Simulation summary

[r2SCAN+rVV10] Au1 Bi1 in Pmma, orthorhombic: mean formation energy of a set of vacancies = 0.39 eV
[the study of adsorption in HSE06+D4 (starting from r2SCAN's structures)] MgMo2O7 in P21/c, (001) surface: energy of adsorption of OH from the D4-corrected HSE06 hybrid functional = 2.45 eV
[r2SCAN] Sr3Al2O6 in R-3m: bulk modulus = 104 GPa
[r2SCAN+U] Cr1 O5 Ti2 in P-1, triclinic: Gibbs free energy of OH adsorption = -0.52 eV, OER overpotential = 1.25 V, ΔG_O* − ΔG_OH* = 1.58 eV, absolute difference between 1.6 eV and the free energy change of the OH-to-O step = 0.02 eV
[r2SCAN+rVV10] TiNi3Al2 in P-3m1: volume = 12.2 Å^3/atom
[r2SCAN] senarmontite (antimony sesquioxide): bulk modulus = 17 GPa; vs lab value: bulk modulus 20 GPa (powder, X-ray diffraction in a diamond anvil cell)
[r2SCAN] Y2WO6 in P2/c, (102) surface: surface energy = 1.18 J m⁻²
[r2SCAN] (001)-oriented Al3 Ta1 Zr4 surface in I4/mcm, tetragonal: ΔE_ads of undissociated H2O at the r²SCAN level = -1.15 eV
[r2SCAN+rVV10] Tl2TeS4 in P21/c: hole self-trapping energy = 0.02 eV, hole polaron level depth (ε_pol − E_VBM) = 0.42 eV
[r2SCAN+rVV10] CoP in Pnma: highest magnetic moment on any atom = 0.31 μB, J_s = 0.15 T, abs((N_↑ − N_↓)/(N_↑ + N_↓)) at E_F = 53 %, energy by which FM order is favored over the best competing order = 5.9 meV per magnetic atom
[r2SCAN] thorium monoarsenide in Fm-3m, cubic: volume = 27.2 Å^3/atom; vs lab value: volume 26.62 Å³/atom (diffraction)
[an estimate of Ce³⁺'s light (r2SCAN+U ΔSCF and a learned potential's force constants)] gamma-Ba4Ta2O9 in P63/m, hexagonal: estimated Stokes shift of the Ce³⁺ emission = 0.30 eV, estimated PL linewidth of each Ce(III) doublet component at T = 300 K = 232 meV
[RPBE] (211)-oriented Ge2 Hf3 surface in P4/mbm, tetragonal: H adsorption energy (RPBE) = -1.15 eV
[r2SCAN] calcite-type cadmium(II) carbonate: calculated density = 4.98 g/cc, energy above the convex hull of competing phases = -186 meV atom⁻¹, energy of cohesion = 4.95 eV atom⁻¹; vs lab value: density 5.03 g/cm³ (otavite)
[r2SCAN] Ba2 La3 Nb1 O15 Ti3 in P3c1, trigonal: formation energy from the elements = -3.50 eV atom⁻¹
[r2SCAN+rVV10] Cd2 Cu1 Ga1 Te4 in I-42m, tetragonal: area fraction of {001} facets in the Wulff shape = 1.4 %